First-principles data

CsRbF2 (cesium rubidium fluoride) (#166) by DFT-PBE -> heat of formation -2.7 eV per atom
RbCsFCl (#99) by vdW-DF-cx -> arithmetic mean of the Voigt and Reuss shear moduli 7.25 GPa, isotropic Young's modulus in the Voigt–Reuss–Hill (VRH) scheme 19.05 GPa, elastic constant C11 28.99 GPa, elastic constant C12 15.81 GPa, elastic constant C13 9.43 GPa
pyrite-type RuS2, external pressure of 3 GPa by PET-OMAD-S+D3(BJ) (machine-learned potential) -> average volume per atom 14 Å³ per atom [expt.: RuS2 (Pa-3) at ambient pressure: volume 14.72 Å³/atom (diffraction)]
TiZnGa2 intermetallic (#123) by DFT-PBEsol -> calculated band gap Eg 0.0 eV
PbSi2Ge3 (#21) by MACE-MPA-0 (machine-learned potential) -> arithmetic mean of the Voigt and Reuss shear moduli 23.10 GPa, isotropic Young's modulus in the Voigt–Reuss–Hill (VRH) scheme 60.61 GPa, maximum zone-centre vibrational frequency of the computational cell 294.9 1/cm, energy difference ΔE with respect to the I-4m2 ordered configuration 12.78 meV/atom
InGa4P2Bi3 (#160) by DFT-PBEsol -> heat of formation 0.0 eV per atom
Os2Si3 (osmium silicide) (#116) by PET-OMat-S+D3(BJ) (machine-learned potential) -> heat of formation -0.5 eV per atom [expt.: Os2Si3 (Pbcn): formation enthalpy -49.5 kcal/mol (298 K)]
Mn3PtN (manganese platinum nitride) (#166), external pressure of 4 GPa by DFT-PBEsol -> DOS within ~0.4 eV of EF 1.190 states/eV per atom, largest on-site spin moment 1.634 μ_B
zinc blende InAs, +1% uniaxial deformation along [111] by DFT-PBE -> strain energy Es 0.731 meV/atom, σ_uniaxial (tensile > 0) 0.797 GPa
NbCoSi (Pnma) by DFT-PBE -> largest on-site spin moment 0.000 μ_B
SnHfSrPbO6 (#47) by DFT-r2SCAN -> density 8.313 g/cm³, mean nearest-neighbour distance 2.210 Å, lattice parameter along the a axis 4.115 Å, b lattice parameter 5.775 Å, lattice parameter c 5.784 Å, mean Pb-site bond distance (CN = 12) 2.909 Å
Mg3CuZn2O6 (magnesium copper zinc oxide) (#8) by DFT-PBEsol -> magnetization M 0.1 μ_B/atom
Li3Cd (Fm-3m) by PET-OMAD-S (machine-learned potential) -> arithmetic mean of the Voigt and Reuss shear moduli 8.70 GPa, isotropic Young's modulus in the Voigt–Reuss–Hill (VRH) scheme 23.31 GPa, elastic constant C11 27.39 GPa, elastic constant C12 22.75 GPa, elastic constant C44 19.24 GPa, polycrystalline Poisson's ratio ν (Hill average) 0.340
Hf2TiNiSi8 (hafnium titanium nickel silicide) (#6) by PET-OMat-S (machine-learned potential) -> arithmetic mean of the Voigt and Reuss shear moduli 59.43 GPa, isotropic Young's modulus in the Voigt–Reuss–Hill (VRH) scheme 151.2 GPa
HfZrSn2S8 (C2/m) by DFT-PBEsol (remark: doubtful: the gap is so narrow that the bands may be inverted) -> me* 0.17 mₑ
tetragonal BaTiO3 (P4mm), -1% uniaxial strain along [100] by DFT-PBEsol -> wavenumber of the lowest-lying optical phonon at the Brillouin zone centre (negative if imaginary) -121.2 1/cm